According to GGA-PBEsol, a two-dimensional structure of ZnSnBr$_6$ (under an in-plane biaxial strain of +4%) has a mean nearest-neighbour distance of 2.634 Å, a distance between the outermost atomic planes of 2.984 Å, a minimum first-shell distance around Sn of 2.643 Å and a longest center-to-vertex distance in the Sn coordination polyhedron of 2.643 Å.
At the DFT-LDA level, orthorhombic SrCaNi$_5$Zn$_5$ (Cmm2, #35) (uniaxial strain ∥ [100]: +3%) shows a DOS within ~0.4 eV of E$_F$ of 0.539 states/eV per atom, a strain energy per atom of 5.496 meV atom⁻¹ and a uniaxial normal stress (compression negative) of 3.720 GPa.
According to GFN1-xTB (tight binding), monoclinic GeSi$_2$N$_4$ (P2$_1$/m, #11) (under +1.5% shear between [010] and [100]) has a CBM effective mass of 0.98 mₑ.
At the DFT-LDA level, tetragonal NbZrO$_4$ (P4/mmm, #123) shows a DOS within ~0.2 eV of E$_F$ of 0.709 states/eV per atom.
According to GGA-PBEsol, willemite-II silicon nitride (I-43d, #220) (remark: without LO-TO splitting) has a maximum zone-center phonon frequency (no LO-TO splitting) of 922 cm^-1. Experimentally, Si3N4 (P63/m) has a highest zone-centre phonon of 1047 cm⁻¹ (Raman).
At the EAM (force field) level, monoclinic Ni$_2$Cu$_3$Al$_3$ (C2/m, #12) (remark: doubtful: it relaxed to a cell whose proportions differ from the given one's by over 8%) shows a modulus of rigidity (Hill average) of 23.88 GPa, a Young's modulus E in the Hill approximation of 65.42 GPa, a Poisson's ratio (Hill) of 0.370, a polycrystalline longitudinal sound velocity of 4.381 km/s, a speed of sound (shear waves, polycrystal) of 1.991 km/s and an elastic Debye temperature θ$_D$ of 281.3 K.
According to PET-OMat-S (machine-learned potential), hexagonal SrAlGe (P-6m2, #187) has a min. optical phonon freq. at Γ (imag. as negative) of 62.91 cm^-1.
According to HSE06@PBE, orthorhombic ordered Sn$_{0.5}$Ge$_{0.5}$O$_2$ (Cmmm, #65) (under biaxial strain of +1.5% in the (001) plane, other dimensions fixed) has a calculated bandgap energy of 2.44 eV.
At the DFT-LDA level, rhombohedral Ag$_3$Zn (R-3m, #166) shows a volume per atom of 15.5 Å3/atom.
According to GGA-PBEsol, GaAlPSb (P3m1) has an E$_{form}$ of -0.18 eV/atom.
At the PET-OMAD-S (machine-learned potential) level, rhombohedral PbBi$_2$SnO$_6$ (R32, #155) (at 5 GPa) shows a volume per atom of 15.5 Å3/atom.
According to PBE0, zinc-blende gallium nitride (in the unit cell of AlN) has a calculated E$_g$^dir of 4.151 eV. Measurements on unstrained GaN (zincblende, F-43m) find a band gap of 3.24 eV (300 K, direct).